First-principles data

DFT-LDA predicts that ZrHf2S6 (C2/m, monoclinic) (remark: doubtful: it includes the strain energy of another functional's geometry) has a formation energy of -1.8 eV atom⁻¹.
DFT (PBE) gives TiAl2BaO6 (R-3, rhombohedral) a formation energy of -3.0 eV atom⁻¹.
DFT-LDA predicts that a sheet of MoSSe (P-3m1, trigonal) (thickness 1 layer) (remark: doubtful: it includes the strain energy of another functional's geometry) has a formation energy of -0.9 eV atom⁻¹.
RPBE gives Zn2SeTe (P3m1) a formation energy of -0.5 eV atom⁻¹.
DFT-LDA gives TiVCN (R3m, rhombohedral) (remark: doubtful: it includes the strain energy of another functional's geometry) a formation energy of -1.3 eV atom⁻¹.
PET-OMat-S (machine-learned potential) predicts that Cu3Ni4Co3 (P3m1, trigonal) has a formation energy of 0.0 eV atom⁻¹.
PBE+D3(BJ) gives Hg2Cd2MgS2Te3 (Cm, monoclinic) (remark: doubtful: it includes the strain energy of another functional's geometry) a formation energy of -0.4 eV atom⁻¹.
PET-OMat-S (machine-learned potential) predicts that Nb4CN2 (I-4m2, tetragonal) has a formation energy of -0.8 eV atom⁻¹.
PET-OMat-S (machine-learned potential) gives orthorhombic tritantalum pentanitride a formation energy of -1.1 eV atom⁻¹. As measured, it has a formation enthalpy of -849.8 kJ/mol (powder, high-temperature oxide melt drop solution calorimetry).
PET-OMat-S (machine-learned potential) gives InBP2 (R3m) a formation energy of 0.1 eV atom⁻¹.
DFT (PBE) predicts that zinc tin trioxide (C2/m, monoclinic) has a formation energy of -1.5 eV atom⁻¹.
SevenNet-0 (machine-learned potential) gives a sheet of α-tin(II) oxide (P4/nmm, tetragonal) (thickness 1 layer) (remark: doubtful: it includes the strain energy of another functional's geometry) a formation energy of -1.3 eV atom⁻¹.
SevenNet-l3i5 (machine-learned potential) gives Zr2HfCN2 (Imm2, orthorhombic) a formation energy of -1.5 eV atom⁻¹.
DFT (PBEsol) predicts that 2H-SiC (P63mc) has a formation energy of -0.3 eV atom⁻¹. Measurements on SiC (F-43m) find a formation enthalpy of -73.19 kJ/mol (298.15 K).
PBE+D3(BJ) predicts that TaSnSe4 (P2/m) has a formation energy of -0.5 eV atom⁻¹.
DFT (PBE) gives Pt3NiCo4B4 (Amm2, orthorhombic) (remark: doubtful: it includes the strain energy of another functional's geometry) a formation energy of -0.1 eV atom⁻¹.
PBE+D3(BJ) predicts that ordered Hf0.25Ti0.75S2 (P-3m1, trigonal) has a formation energy of -1.5 eV atom⁻¹.
MACE-MPA-0 (machine-learned potential) gives HfSiN2O (Cc, monoclinic) a formation energy of -1.9 eV atom⁻¹.
rev-vdW-DF2 predicts that Ge2PBr (Pmn21, orthorhombic) has a formation energy of -0.3 eV atom⁻¹.
DFT (PBEsol) predicts that CoPdAs (Pnma) (remark: doubtful: it includes the strain energy of another functional's geometry) has a formation energy of -0.4 eV atom⁻¹.
DFT (PBE) predicts that ordered Ta2.5Nb0.5Sb (P-4m2, tetragonal) has a formation energy of -0.1 eV atom⁻¹.
rSCAN gives AlTaO4 (I41md) (remark: doubtful: it includes the strain energy of another functional's geometry) a formation energy of -3.2 eV atom⁻¹.
DFT (PBEsol) gives PdPt3Ge2Si2 (Pm, monoclinic) a formation energy of -0.6 eV atom⁻¹.
SevenNet-0 (machine-learned potential) gives YGdBr6 (C2, monoclinic) (remark: doubtful: it includes the strain energy of another functional's geometry) a formation energy of -2.0 eV atom⁻¹.
PET-OMAD-S (machine-learned potential) predicts that ZnCd2SeTe2 (P3m1, trigonal) has a formation energy of -0.4 eV atom⁻¹.
DFT (PBEsol) gives ordered Hf0.5Zr0.5O2 (P21, monoclinic) a formation energy of -3.6 eV atom⁻¹.
r2SCAN meta-GGA gives AlGaInAs3 (Imm2, orthorhombic) a formation energy of -0.5 eV atom⁻¹.
DFT (PBE) predicts that ReTaSi4 (C2/m, monoclinic) has a formation energy of -0.4 eV atom⁻¹.
r2SCAN meta-GGA gives SnGe3S6Se2 (P1, triclinic) a formation energy of -0.4 eV atom⁻¹.
r2SCAN meta-GGA predicts that ordered Mg0.5Zn0.5O (P3m1, trigonal) has a formation energy of -2.3 eV atom⁻¹.
DFT (PBEsol) gives Pd3TaTi2Ge3 (Amm2, orthorhombic) a formation energy of -0.6 eV atom⁻¹.
PET-MAD-S 1.6 (machine-learned potential) gives InGaScY3N6 (Cm, monoclinic) a formation energy of -1.4 eV atom⁻¹.